Calculations on LaRu4P12 (Im-3) (+1% uniaxial strain along [001]) with r2SCAN+D3(BJ)-ATM yield a volume of 15.5 Å³/atom.
Calculations on NiPb2Se2Te (No. 156) with DFT-PBEsol yield a density of 8.743 g/cm³, a mean distance to the nearest neighbour of 2.749 Å, a lattice constant a of 3.831 Å, a lattice constant c of 11.34 Å and a mean distance from the Ni site to its 6 nearest neighbours of 2.538 Å.
With r2SCAN+D3(BJ), we obtain for O5ReSc2 (No. 85) (remark: without LO-TO splitting) a top optical phonon of 828 cm-1.
Calculations on NbV (No. 65) (strained +1.5% in shear between [100] and [001]) with DFT-PBE (remark: without LO-TO splitting) yield a top optical phonon of 226 cm-1.
Experiment gives O2Si (Fd-3m) a volume of 15.04 Å³/atom (diffraction). Calculations on high cristobalite (O2Si) with DFT-PBE yield a volume of 17.3 Å³/atom.
With HSE06@PBE, we obtain for KLaS4Si (No. 11) (-1% [100] uniaxial strain) a calculated smallest direct gap of 3.875 eV.
With DFT-PBEsol, we obtain for ordered Sc0.5Al0.5N (No. 156) (remark: without LO-TO splitting) a top optical phonon of 662 cm-1.
With WC, we obtain for Cd4S5TeZn2 (No. 156) (at 2 gigapascals) a calculated smallest direct gap of 0.167 eV.
Calculations on BaCsI3 (No. 221) (fixed CsPbI3 cell) with DFT-PBEsol yield an elastic constant C11 of 67.52 GPa, an elastic constant C12 of 6.66 GPa and an elastic constant C44 of 0.21 GPa.
In experiments on Ag (Fm-3m) at ambient pressure, the plasma energy is 9.2 eV (Drude fit with constant interband permittivity). Calculations on fcc Ag (at 1.5 gigapascals) with DFT-PBEsol yield a density of states within about 0.2 eV of the Fermi level of 0.261 states/eV per atom, a mean Fermi velocity of 14.22 10⁵ m/s, a Drude plasma energy (mean over directions) of 9.255 eV and a resistivity times mean free path, ρλ (mean over directions) of 8.277 10⁻¹⁶ Ω m².
With DFT (LDA), we obtain for Ge2NbTi (No. 65) a density of states within about 0.2 eV of the Fermi level of 0.527 states/eV per atom and a mean Fermi velocity of 4.145 10⁵ m/s.
With DFT (LDA), we obtain for AuNiO2 (No. 194) (+1.5% [1-100] uniaxial strain) a net moment of 0.13 μB/atom.
With rev-vdW-DF2, we obtain for SnPb3Br8 (P-6m2) a density of 5.006 g/cm³, a mean distance to the nearest neighbour of 3.055 Å, a lattice constant a of 4.190 Å, a lattice constant c of 30.11 Å and a mean distance from the Pb site to its 6 nearest neighbours of 3.060 Å.
With DFT-PBE, we obtain for Ba2ZrTiO6 (P4mm) (-1.5% biaxial strain in the (110) plane) an energy relative to the unstrained cell of 6.563 meV/atom and a mean in-plane stress, positive in tension of -4.932 GPa.
Calculations on N5Nb3V2 (No. 166) (at 2 gigapascals) with DFT-PBE yield a density of states within about 0.2 eV of the Fermi level of 0.637 states/eV per atom.
With DFT-PBEsol, we obtain for FePb3S4 (No. 65) an energy of formation of -0.32 eV/atom.
With DFT-PBE, we obtain for Si5Sn (No. 12) (remark: doubtful: it includes the strain energy of another functional's geometry) an energy of formation of 0.11 eV/atom.
Calculations on MnSe2 (No. 205) with DFT-r2SCAN (remark: doubtful) yield a volume of 22.4 Å³/atom.
With DFT-PBEsol, we obtain for In3AlN4 (Cm) a mean electron mass of 0.07 m_e.
Measurements on InP (P63mc) find a band gap of 1.42 eV (nanostructure, 300 K, photoluminescence). Calculations on wurtzite InP with DFT-PBE yield a calculated band gap of 0.50 eV.
Calculations on Mn2CuAl (Pmmm) with DFT-PBEsol yield a net moment of 1.36 μB/atom.
Calculations on cubic perovskite CsF3Pb ((001) biaxial strain, ε∥ = +2%, ε⊥ = 0) with WC yield a calculated smallest direct gap of 2.868 eV.
Calculations on LiGdOS (P4/nmm) (+0.5% biaxial strain in the (001) plane) with DFT-PBE yield a net moment of 1.75 μB/atom.
With PET-OMat-S (machine-learned potential), we obtain for S8Sn3Ti (No. 166) a volume of 23.4 Å³/atom.